orthorhombic Ga₇AsSb₆ (space group Imm2)
functional: DFT (r2SCAN)
lattice parameter a: 4.296 Å
unit-cell edge length b: 30.02 Å
lattice constant c: 6.057 Å

tetragonal CePd₂Si₂ (space group I4/mmm)
functional: DFT-PBEsol
lattice parameter a: 4.133 Å
lattice constant c: 9.986 Å
density ρ: 7.964 g cm⁻³
mean NN distance: 2.547 Å
closest atom–atom distance: 2.336 Å
experiment: a = 4.24, c = 9.88 Å (ThCr2Si2 type)

tetragonal Ti₂NbCN₂ (space group I4/mmm)
functional: DFT (r2SCAN)
lattice parameter a: 3.066 Å
lattice constant c: 12.95 Å
density ρ: 6.241 g cm⁻³
mean NN distance: 2.128 Å
closest atom–atom distance: 2.113 Å

trigonal TiMnTe₄ (space group P3̄m1), Sb_Te defect (next to 3 Ti), sublattice concentration 1/16
functional: r2SCAN+rVV10
lattice parameter a: 3.840 Å
lattice constant c: 12.57 Å
⟨d_NN⟩ (dopant site, 3-fold coordination): 2.789 Å
relative variation of the volume per atom: -1.336 %

orthorhombic In₃Ga₃As₂Sb₄ (space group Pmm2)
functional: DFT (r2SCAN)
lattice parameter a: 4.378 Å
unit-cell edge length b: 4.385 Å
lattice constant c: 18.62 Å

Cd4Zn3S6Se (space group R3m)
functional: DFT (r2SCAN)
lattice parameter a: 4.013 Å
lattice constant c: 70.00 Å

hexagonal Hf₄ZnN₃ (space group P6₃/mmc), Cd_Zn defect, sublattice concentration 1/6
functional: DFT (r2SCAN)
lattice parameter a: 3.209 Å
lattice constant c: 24.47 Å
⟨d_NN⟩ (dopant site, 12-fold coordination): 3.090 Å
relative variation of the volume per atom: 0.828 %

orthorhombic K₄Cu₂SbBi (space group Amm2), Zn_Cu defect, sublattice concentration 1/8
functional: DFT (r2SCAN)
lattice parameter a: 6.278 Å
unit-cell edge length b: 10.62 Å
lattice constant c: 8.068 Å
⟨d_NN⟩ (dopant site, 3-fold coordination): 2.582 Å
relative variation of the volume per atom: 0.955 %

tetragonal YScIn₂N₄ (space group P4mm)
functional: hybrid DFT (HSE06)
lattice parameter a: 3.326 Å
lattice constant c: 9.228 Å
density ρ: 6.824 g cm⁻³
mean NN distance: 2.258 Å
closest atom–atom distance: 2.223 Å

rhombohedral Mn₂Pd₄SnSb (space group R3̄m), Pb_Sb defect, sublattice concentration 1/4
functional: DFT (r2SCAN)
lattice parameter a: 4.540 Å
lattice constant c: 22.26 Å
⟨d_NN⟩ (dopant site, 8-fold coordination): 2.851 Å
relative variation of the volume per atom: 0.435 %

clinopyroxene MgGeO₃
functional: hybrid DFT (HSE06)
lattice parameter a: 9.624 Å
unit-cell edge length b: 8.958 Å
lattice constant c: 5.167 Å
experiment: a = 9.604, b = 8.937, c = 5.16 Å (298 K, X-ray powder diffraction, on the paper's own axes)

monoclinic Ga₂NP (space group Cm)
functional: DFT (r2SCAN)
lattice parameter a: 18.21 Å
unit-cell edge length b: 3.510 Å
lattice constant c: 5.780 Å